First-principles data

stannite-type CZGSe | HSEsol | theoretical band gap 0.75 eV; vs observed: Cu2ZnGeSe4 (I-4): band gap = 1.38 eV (powder, diffuse reflectance)
RuIrCu₂Al₂ (Fmm2) | HSEsol | theoretical band gap 0.00 eV
atokite (Pd₃Sn), +1.5% (111) biaxial strain | DFT-LDA | theoretical band gap 0.00 eV
BaSb₃ (P2₁/c) | revPBE0 | theoretical band gap 1.46 eV
C4H5BrN2O (P-1), at 1 GPa | rVV10 | theoretical band gap 3.53 eV
monoclinic zirconium oxide, shear strain of +4.5% between the [100] and [010] directions | WC | theoretical band gap 3.66 eV; vs observed: unstrained ZrO2 (P21/c): band gap = 5.5 eV
Nb3B4 (Immm), +0.8% biaxial strain in the (010) plane | rev-vdW-DF2 | theoretical band gap 0.00 eV; vs observed: unstrained Nb3B4 (Immm): band gap = 0 eV (metallic, no gap)
Ba₃FeSn₂O₉ (P3̄m1), uniaxially strained by +0.8% along [112̄0] | r²SCAN | theoretical band gap 0.00 eV
BeZn₂Se₂Te (P3m1) | HSE | theoretical band gap 2.34 eV
Ta₂VSnSe₈ (P3m1), uniaxially strained by -1% along [112̄0] | HSE | theoretical band gap 0.00 eV
CaSb₂RuO₆ (R3), uniaxially strained by -4.5% along [0001] | OFR2 | theoretical band gap 0.00 eV
Hf₃Zr₃NiSb₂ (P6̄2m) | HSE | theoretical band gap 0.00 eV
Y₅ScIr₃Pd₃ (Imm2) | HISS | theoretical band gap 0.00 eV
Zn₂SnSiW₂O₁₂ (P3̄) | HSE | theoretical band gap 3.88 eV
CrPSiO (Pmc2₁), moments alternating up-down-up-down | HSE | theoretical band gap 0.00 eV
ZrTaRu2 (P4/mmm), -1.2% uniaxial strain along [100] | GGA-PBEsol | theoretical band gap 0.00 eV
Sn6H16O4P2 (P-1) | DD-r2SCANH | theoretical band gap 3.78 eV
CdIrF₆ (R3̄) | HSE | theoretical band gap 2.12 eV
Hg₃Pb₂S₂Te₃ (Cm) | HSE | theoretical band gap 1.31 eV
Hg₃TeSe₂ (Cmc2₁) | r²SCAN | theoretical band gap 0.00 eV
GaAlBAs₃ (Cm) | M06-SX | theoretical band gap 1.43 eV
MgZnCo₄S₈ (F4̄3m), -3% (111) biaxial strain | GLLB-SC | theoretical band gap 0.91 eV
KAg₂BiCl₆ (R3̄) | M06-HF | theoretical band gap 9.86 eV
Pd₃Ga (P6₃/mmc) | DFT-LDA | theoretical band gap 0.00 eV